Simulation summary

orthorhombic ordered Tl3Si0.5Ge0.5F7 (space group Cmmm, orthorhombic) (under biaxial strain of +1.2% in the (100) plane) was studied in PBEsol, where its V/N equals 16.9 Å3/atom.
Within PBE, orthorhombic Hf2Sn3O10 (space group Cmmm, orthorhombic) is found to have a ΔHf of -2.33 eV/atom.
Within GFN1-xTB (tight binding), Rh (space group Fm-3m) is found to have a G_Hill of 88.99 GPa, a Hill-averaged Young's modulus of 231.6 GPa, an elastic stiffness coefficient c11 of 302.7 GPa, an elastic stiffness coefficient c12 of 139.5 GPa and an elastic stiffness coefficient c44 of 94.30 GPa. When it is measured, the shear modulus is 149 GPa, the Young's modulus is 378.54 GPa, the C11 is 413 GPa (single crystal), the C12 is 194 GPa (fcc, 300 K) and the C44 is 184 GPa (single crystal).
wurtzite InP was studied in PBE, where its harmonic mean of the directional hole effective masses equals 0.129 m₀. In experiments on InP (P63mc), the hole mass is 0.25 m_e (nanostructure, in the basal plane, magneto-photoluminescence up to 29 T).
trigonal Sn2GeS3 (space group P-3m1, trigonal) was studied in PET-OMAD-S (machine-learned potential), where its elastic stiffness coefficient c44 equals 51.53 GPa, its Poisson's ratio from the Hill-averaged bulk and shear moduli equals 0.300, its polycrystalline longitudinal sound velocity equals 4.454 km s⁻¹, its polycrystalline transverse sound velocity equals 2.379 km s⁻¹ and its elastic Debye temperature θD equals 282.3 K.
monoclinic MgSiO3 (space group Cm, monoclinic) ((100) biaxial strain, ε∥ = +1.5%, ε⊥ = 0) was studied in SevenNet-0 (machine-learned potential) (remark: doubtful: it relaxed to a cell whose proportions differ from the given one's by over 8%), where its strain energy per atom equals 4.185 meV per atom and its avg. in-plane stress (+ = tension) equals 4.114 GPa.
alpha-SnO (space group P4/nmm) was studied in rev-vdW-DF2, where its mass density equals 6.242 g/cc, its mean nearest-neighbour (NN) spacing equals 2.246 Å, its length of lattice vector a equals 3.846 Å, its length of lattice vector c equals 4.846 Å and its mean distance d_avg of the 4 nearest atoms from the Sn site equals 2.246 Å. Experiment gives it a density of 6.446 g/cm³ (tetragonal, 273 K) and a = 3.802, c = 4.836 Å (tetragonal).
monoclinic CuAl4 (space group C2/m, monoclinic) (at 10 gigapascals) was studied in LDA, where its near-Fermi-level density of states (DOS, window half-width ≈ 0.2 eV) equals 0.352 states/eV per atom.
orthorhombic ordered Sn1.5Ge0.5SiN4 (space group Imm2, orthorhombic) was studied in mBJ, where its harmonic mean of the directional hole effective masses equals 0.944 m₀.
LiAu2Sb2 (space group I4/mmm) was studied in PBEsol, where its V/N equals 24.4 Å3/atom.
monoclinic SnMoTe4 (space group P2/m, monoclinic) was studied in MACE-MPA-0 (machine-learned potential) (remark: doubtful: it includes the strain energy of another functional's geometry), where its ΔHf equals -0.11 eV/atom.
trigonal In2AlAs3 (space group P3m1, trigonal) was studied in PBE+D3(BJ), where its V/N equals 26.5 Å3/atom.
Au was studied in r2SCAN, where its near-Fermi-level density of states (DOS, window half-width ≈ 0.2 eV) equals 0.271 states/eV per atom, its average electron speed at the Fermi level equals 14.22 10⁵ m/s, its G_Hill equals 18.85 GPa, its Hill-averaged Young's modulus equals 54.35 GPa, its elastic stiffness coefficient c11 equals 171.0 GPa and its elastic stiffness coefficient c12 equals 148.6 GPa. When it is measured, the shear modulus is 27 GPa (approximate value), the Young's modulus is 78.5 GPa (fcc, hard-drawn metal), the C11 is 192.44 GPa (single crystal, 296.5 K) and the C12 is 162.98 GPa (single crystal, 296.5 K).
Within LDA, antifluorite Ir2P is found to have a near-Fermi-level density of states (DOS, window half-width ≈ 0.2 eV) of 0.309 states/eV per atom, an average electron speed at the Fermi level of 9.684 10⁵ m/s, a G_Hill of 109.5 GPa, a Hill-averaged Young's modulus of 295.5 GPa, an elastic stiffness coefficient c11 of 666.0 GPa and an elastic stiffness coefficient c12 of 156.8 GPa.
Within SCAN, orthorhombic ordered GaP0.25Sb0.75 (space group Pmm2, orthorhombic) (remark: doubtful: the gap is so narrow that the bands may be crossed or inverted) is found to have a theoretical smallest direct gap of 0.091 eV.
Within PBEsol, trigonal ZnCd5Te6 (space group P31m, trigonal) is found to have a V/N of 33.1 Å3/atom.
orthorhombic ordered Ge0.5Si0.5O2 (space group Pmn21, orthorhombic) (under biaxial strain of +1.6% in the (001) plane) was studied in PBEsol, where its harmonic mean of the directional hole effective masses equals 1.333 m₀, its strain energy per atom equals 6.458 meV per atom and its avg. in-plane stress (+ = tension) equals 7.551 GPa.
Within r2SCAN, orthorhombic NbTiSiGe (space group Pmmm, orthorhombic) (at 10 gigapascals) is found to have a near-Fermi-level density of states (DOS, window half-width ≈ 0.2 eV) of 0.515 states/eV per atom and an average electron speed at the Fermi level of 5.181 10⁵ m/s.
Within PBE+D3(BJ), trigonal ordered Hf0.5Ti0.5O2 (space group P-3m1, trigonal) is found to have a bulk modulus B0 of 68 GPa. Experiment gives Hf0.5Ti0.5O2 (columbite-type (alpha-PbO2), disordered cations, Pbcn) a bulk modulus of 147 GPa (ceramic, 300 K, high-pressure x-ray diffraction).
monoclinic ordered Mg0.5Zn0.5SiN2 (space group Pc, monoclinic) (uniaxial ε_[010] = +2.4%, ε⊥ = 0) was studied in PBEsol, where its electron effective mass m* equals 0.33 m₀.
Within PBE+D3(BJ), wurtzite GaAs (space group P63mc, hexagonal) is found to have a V/N of 22.9 Å3/atom. In experiments on GaAs (F-43m), the volume is 22.59 Å³/atom (diffraction).
orthorhombic Zr2CoNiIn (space group Cmmm, orthorhombic) (under biaxial strain of +1.5% in the (001) plane) was studied in PET-OMat-S (machine-learned potential), where its V/N equals 17.5 Å3/atom.
Within LDA, monoclinic ordered Ge0.25Si0.75O2 (space group C2/m, monoclinic) is found to have an electron effective mass m* of 0.49 m₀.
A two-dimensional crystal of WS2 was studied in PBE0@PBE, where its E_vac − E_CBM equals 3.33 eV.
Within PET-OMat-S (machine-learned potential), cubic perovskite SrSnO3 (at 16 gigapascals) is found to have a V/N of 12.7 Å3/atom. Measurements on SrSnO3 (Pnma) at ambient pressure find a volume of 13.07 Å³/atom (diffraction).
tetragonal Li2PbSn (space group P4/mmm, tetragonal) (uniaxial strain ε = -1.5% along [110]) was studied in PBE, where its length of lattice vector a equals 4.937 Å, its length of lattice vector c equals 3.522 Å, its mass density equals 6.575 g/cc, its mean nearest-neighbour (NN) spacing equals 3.032 Å, its shortest center-to-vertex distance in the Pb coordination polyhedron equals 3.032 Å and its distance from Pb to its farthest first-shell neighbor equals 3.032 Å.
hexagonal WHfSe2Te2 (space group P-6m2, hexagonal) (uniaxial strain ε = +2% along [11-20]) was studied in r2SCAN+D3(BJ), where its length of lattice vector c equals 13.70 Å, its mass density equals 8.605 g/cc, its mean nearest-neighbour (NN) spacing equals 2.691 Å, its shortest center-to-vertex distance in the Se coordination polyhedron equals 2.572 Å, its distance from Se to its farthest first-shell neighbor equals 2.601 Å and its average Poisson strain equals -0.720 %.
Within PBE, monoclinic WVO4 (space group P21/c, monoclinic) (under biaxial strain of -0.8% in the (010) plane) is found to have a length of lattice vector a of 5.525 Å, a cell length b of 4.777 Å, a length of lattice vector c of 5.565 Å, a mass density of 7.553 g/cc, a mean nearest-neighbour (NN) spacing of 1.969 Å and a shortest center-to-vertex distance in the W coordination polyhedron of 1.952 Å.
Within PBEsol, cubic RbKRhF6 (space group F-43m, cubic) (uniaxial strain ε = -1.5% along [001]) is found to have a V/N of 16.4 Å3/atom.
Within PBEsol, orthorhombic RbIn3C5 (space group Amm2, orthorhombic) (remark: doubtful) is found to have a near-Fermi-level density of states (DOS, window half-width ≈ 0.2 eV) of 0.290 states/eV per atom.
Within PBE, trigonal ScInAlN3 (space group P-3m1, trigonal) is found to have a harmonic mean of the directional hole effective masses of 0.675 m₀, a G_Hill of 123.8 GPa, a Hill-averaged Young's modulus of 307.3 GPa, an elastic stiffness coefficient c11 of 379.0 GPa and an elastic stiffness coefficient c12 of 124.5 GPa.
Within r2SCAN, tetragonal AgCr2ReO8 (space group I-4, tetragonal) is found to have a theoretical gap between occupied and unoccupied bands at the sampled k-points (may overestimate the band gap, reported as 0 below 0.1 eV) of 0.14 eV.